DFT-r2SCAN run on SrSi6 [Cmcm] finished: Sr RMS displacement per axis at 298 K = 0.103 angstrom, Si RMS displacement per axis at 298 K = 0.086 angstrom
r2SCAN+U run on MnCuAg2O4 [P2/m], at 600 K finished: median vg (heat carriers, highest-κ direction) = 2.4 km s⁻¹, median lifetime of heat-carrying phonons along the direction of highest thermal conductivity = 1.9 ps
r2SCAN+rVV10 run on AuF2 (gold(II) fluoride) [Cmce], at 300 K finished: 50% thermal conductivity accumulation frequency at 100 nm grain size = 61 cm-1, 90% thermal conductivity accumulation frequency at 100 nm grain size = 377 cm-1
DFT-r2SCAN run on BaCN2 (barium carbodiimide) [R-3m] (remark: without LO-TO splitting) finished: highest-frequency Γ mode without LO–TO splitting = 2002 cm-1; vs measured: BaCN2 (tetragonal, I4/mcm): highest zone-centre phonon 1960 cm⁻¹ (powder, FT-IR)
r2SCAN with spin–orbit coupling run on MgZn2O3 [Cc], electrons finished: (PF/τ)_max (300 K) = 2.1 ×10¹⁰ W/(m K² s), (PF/τ)_max (600 K) = 5.9 ×10¹⁰ W/(m K² s), (PF/τ)_max (900 K) = 11 ×10¹⁰ W/(m K² s)
DFT-r2SCAN run on YLaTeO6 [P-31c] finished: frequency of the highest polar LO mode = 709 cm-1
DFT-r2SCAN run on hexagonal zirconium monophosphide, Zr(3d) photoemission peak, reference: zirconium, in space group 194 finished: core-level binding energy referenced to the Fermi level = 179.55 eV, binding energy shift ΔEB = 0.75 eV, core-level shift excluding final-state screening = 0.65 eV, final-state relaxation component of ΔBE = 0.11 eV
r2SCAN+U run on AgFeSe2O8 [C2/m] finished: net magnetization = 0.00 μ_B/atom
r2SCAN with spin–orbit coupling run on NaCl-type magnesium selenide, hole transport finished: max. power factor/τ (Seebeck magnitude ≥ 100 μV/K, T = 300 K) = 11 ×10¹⁰ W/(m K² s)
r2SCAN+U run on CaCrTiP3O12 [R3c] finished: Ca RMS displacement per axis at 0 K = 0.053 angstrom, Cr RMS displacement per axis at 0 K = 0.037 angstrom, Ti RMS displacement per axis at 0 K = 0.038 angstrom, P RMS displacement per axis at 0 K = 0.038 angstrom, O RMS displacement per axis at 0 K = 0.061 angstrom
HSE06 with spin–orbit coupling run on CdCu2SiTe2S2 [Fmm2] finished: intrinsic S at 600 K = -428 μV K⁻¹, intrinsic S at 900 K = -296 μV K⁻¹
HSE06 with spin–orbit coupling run on Au2CaF12 [P-4m2], hole transport (remark: The holes are so heavy that they may hop rather than move in bands, which the calculation assumes) finished: Seebeck coefficient S at T = 600 K and doping concentration 1e+18 cm⁻³ = 784 μV K⁻¹, Seebeck coefficient S at T = 600 K and doping concentration 1e+19 cm⁻³ = 586 μV K⁻¹, Seebeck coefficient S at T = 600 K and doping concentration 1e+20 cm⁻³ = 388 μV K⁻¹, Seebeck coefficient S at T = 600 K and doping concentration 1e+21 cm⁻³ = 194 μV K⁻¹
r2SCAN+rVV10 run on Ge4TeSe3 [R3m] finished: mean linear CTE at 300 K = 11.5 ppm/°C, mean coefficient of linear thermal expansion from 300 to 1000 K = 11.6 ppm/°C, mean linear CTE at 300 K (full QHA) = 12.2 ppm/°C, mode-averaged Grüneisen parameter ⟨γ⟩ at T = 300 K = 0.66, thermal pressure coefficient γV at 300 K = 1.1 MPa/K, zero-point lattice expansion ΔV/V = 0.16 % of volume
DFT-r2SCAN run on CoSr3ON2 [P4/mmm], at 300 K finished: a-axis κph within one 100 nm crystallite = 3.8 W m⁻¹ K⁻¹, phonon thermal conductivity in the b direction inside one 100 nm grain = 3.8 W m⁻¹ K⁻¹, lattice contribution to the thermal conductivity along c within one grain of size 100 nm = 4.2 W m⁻¹ K⁻¹
r2SCAN+rVV10 run on Ba4GeP4 [P-43n] finished: mean on-site interatomic force constant (IFC) for Ba = 61 N/m, mean on-site interatomic force constant (IFC) for Ge = 179 N/m, mean on-site interatomic force constant (IFC) for P = 86 N/m
r2SCAN with spin–orbit coupling run on SnGa2MgN4 [I-42m] finished: σa/τ (undoped, 900 K) = 0.00035 ×10¹⁸ per Ω m s, relaxation-time-normalized electrical conductivity of the undoped crystal parallel to the c axis at 900 K = 0.00035 ×10¹⁸ per Ω m s